Computed values

| Compound | Symmetry | Functional | Cell volume per atom [Å³ per atom] | experimental value |
|---|---|---|---|---|
| Zn2Au3TaO6 | C2/m | r2SCAN | 13.0 | - |
| SrCa3Lu8O16 | Pmc21 | r2SCAN | 13.3 | - |
| V5Al2C3 | R-3m | r2SCAN | 11.2 | - |
| NiTeO3 | P6_3 | r²SCANh | 14.1 | - |
| ZrCl4 | P21212 | r²SCAN+rVV10 | 26.0 | ZrCl4 (P2/c): volume 27.82 Å³/atom (diffraction) |
| Ni3CuAl6 | P3m1 | r2SCAN | 13.7 | - |
| ZrTa2O7 | Pnna | r2SCAN | 12.3 | - |
| Zr2Ru4PbSn | P4/mmm | r2SCAN | 17.0 | - |
| CaSc3SiAs | P4/nmm | r2SCAN | 22.1 | - |
| KAgSc2V4O14 | P2_1 | HSE06 | 16.6 | - |
| YGe2 | Cmcm | r2SCAN | 21.5 | - |
| Os2TiSi | Fm-3m | r2SCAN | 13.5 | - |
| CaB6 | Pm-3m | r2SCAN | 10.1 | volume 10.17 Å³/atom (diffraction) |
| MgZr3Bi2 | P4/nmm | r²SCAN+rVV10 | 23.9 | - |
| Ti5Pt2B8 | P-3m1 | r2SCAN | 10.0 | - |
| B2S3 | Ama2 | optB86b-vdW | 20.6 | B2S3 (P21/c): volume 20.04 Å³/atom (diffraction) |